Computed values

At the r2SCAN+U level, tetragonal Cs2VF6 (I4/mmm) shows a calculated density of 3.94 g/cm3 and an energy above the convex hull of competing phases of -40 meV atom⁻¹. At the DFT-r2SCAN level, orthorhombic KEu2Mg4Ge4 (Immm) shows a G of 37.3 GPa and an E of 88 GPa. According to r2SCANh, cubic BaZnO2 (barium zinc oxide) (Fd-3m) has a calculated bandgap energy of 1.20 eV. According to HSE06 with spin-orbit coupling, BaHgO2 (R-3m) has a difference between the direct and fundamental band gaps (HSE06+SOC) of 0.00 eV and a HSE06 band gap reduction due to spin-orbit coupling of 0.07 eV. At the mBJ level, orthorhombic FeB2 (iron diboride) (Pnma) shows a calculated TB-mBJ bandgap of 0.52 eV. According to r2SCAN+rVV10, orthorhombic Mg3TeS2 (Cmc21) has a mean atomic volume of 25.6 A^3/atom. At the r2SCAN+rVV10 level, rhombohedral HfTiF6 (R-3) shows a ΔE_f of -3.73 eV atom⁻¹. According to DFT-r2SCAN, Co7Zn (Fm-3m) has a calculated density of 8.90 g/cm3, an energy above the convex hull of competing phases of 64 meV atom⁻¹, a cohesive energy per atom of 4.27 eV atom⁻¹ and an electronic DOS g(E_F) of 0.90 per eV per atom. At the DFT-HSE06 level, trigonal YAlWO6 (P312) shows a calculated bandgap energy of 4.55 eV. According to r2SCAN+U+rVV10, β-iron(II) sulphate has a calculated density of 3.59 g/cm3. As measured, FeSO4 (orthorhombic) has a density of 3.65 g/cm³ (298 K). At the DFT-r2SCAN level, monoclinic K3MnSbCO3 (P21) shows a net magnetization of 0.00 μ_B/atom. According to DFT-HSE06, orthorhombic ZnBe3Se4 (Pmn21) has a calculated bandgap energy of 3.86 eV. At the DFT-r2SCAN level, tetragonal Li2BeH4 (lithium tetrahydridoberyllate) (P-42c) shows a net magnetization of 0.00 μ_B/atom. At the HSEsol level, KGaI4 (P21/c) shows a net magnetization of 0.00 μ_B/atom. According to DFT-PBE, orthorhombic La2ScO4 (Cmce) has a mean atomic volume of 15.0 A^3/atom. At the DFT-HSE06 level, alpha-tellurium(IV) oxide (P41212) shows a calculated E_g^dir of 4.26 eV. As measured, it has a smallest direct gap of 3.79 eV (alpha-TeO2 (paratellurite), powder, diffuse reflectance spectroscopy).